When Ge4AsP3 (I4mm) is calculated with SevenNet-0 (machine-learned potential), the heat of formation is 0.01 eV atom⁻¹.
We ran r²SCAN on rhombohedral As₅BGa₃In (#160) and found that its near-Fermi-level density of states (DOS, window half-width ≈ 0.2 eV) is 0.026 states/eV per atom.
We ran PET-OMat-S (machine-learned potential) on triclinic AlSSe₂TeTlZn (#1) and found that its volume is 27.8 Å3/atom.
When monoclinic AgBa₂Cd₂CuS₅ (#8) is calculated with MACE-MPA-0+D3(BJ) (machine-learned potential) (remark: without LO-TO splitting), the maximum zone-center phonon frequency (no LO-TO splitting) is 292 cm^-1.
When β-BaO₈P₂Zr is calculated with HSE12, the computed minimum direct energy gap is 6.407 eV.
We ran DSH+SOC on Ga4AlAs5 (I-4) and found that its computed E_gap is 1.77 eV. As measured, Al0.2Ga0.8As (alloy, F-43m) has a band gap of 1.76 eV (film, low temperature, -400 mV bias, photocurrent onset).
We ran HISS on orthorhombic Ba₂CoO₃ (#71) and found that its largest local spin magnetic moment μ_spin is 0.956 Bohr magnetons.
We ran r²SCAN on orthorhombic CNNbTi (#51) and found that its heat of formation is -1.17 eV atom⁻¹.
We ran SCAN+rVV10 on monoclinic InS₂SbSe (#11) and found that its heat of formation is -0.40 eV atom⁻¹.
When orthorhombic BaO₂Zn (#63) is calculated with B1WC, the computed E_gap is 3.60 eV.
We ran r²SCAN+rVV10 on cubic CuNi₇ (#225) (same cell size and shape as Pd₇Cu) and found that its net spin moment is 0.68 μB/atom.
We ran PBEsol on orthorhombic LuNi₄Sn (#65) and found that its lowest optical phonon frequency at Γ (imaginary shown as negative) is 65.46 cm^-1.
We ran PBEsol on orthorhombic CrMoNb (#74) and found that its volume is 15.1 Å3/atom.
We ran r²SCAN on monoclinic H₂KN (#11) and found that its heat of formation is -0.42 eV atom⁻¹. As measured, it has a formation enthalpy of -118 kJ/mol, or -0.306 eV/atom (298 K).
When monoclinic Al₂Co₄NbNi₂Ti₃ (#8) is calculated with vdW-DF-cx (remark: doubtful: it includes the strain energy of another functional's geometry), the Ti₂Co₂NiAl–Nb₂Co₂NiAl mixing energy (Cmmm endmembers as reference) is 16.18 meV/atom.
We ran r²SCAN on orthorhombic CsTe₃V (#20) (remark: without LO-TO splitting) and found that its maximum zone-center phonon frequency (no LO-TO splitting) is 302 cm^-1.
When triclinic Cu₂S₃SeSiSr (#1) (biaxially strained by -0.8% in the (001) plane) is calculated with r²SCAN, the volume is 21.1 Å3/atom.
When Ta2Se (P4/nmm) (-0.8% uniaxial strain along [110]) is calculated with HSE06+D3(BJ), the volume is 17.2 Å3/atom. As measured, unstrained Ta2Se (P4/nmm) has a volume of 18.67 Å³/atom (diffraction).
We ran r²SCAN on orthorhombic GeTe₂ (#43) ((001) in-plane biaxial strain of +3%, no out-of-plane cell relaxation) (remark: without LO-TO splitting) and found that its maximum zone-center phonon frequency (no LO-TO splitting) is 252 cm^-1.
When tetragonal AlGaSe₅ (#82) is calculated with r²SCAN (remark: without LO-TO splitting), the maximum zone-center phonon frequency (no LO-TO splitting) is 384 cm^-1.
We ran PET-MAD-S 1.6 (machine-learned potential) on MgCd2ZnSe4 (Pm) (at 1 GPa) and found that its volume is 26.1 Å3/atom.
When orthorhombic Cs₂O₅P₂S (#44) (biaxially strained by -2% in the (001) plane) is calculated with r²SCAN, the volume is 23.2 Å3/atom.
When NbW3 (Immm) (at 8 GPa) is calculated with HSE06 (remark: without LO-TO splitting), the maximum zone-center phonon frequency (no LO-TO splitting) is 282 cm^-1.
We ran PBEsol on rhombohedral As₂B₄InP₃ (#160) (6 GPa) and found that its volume is 13.9 Å3/atom.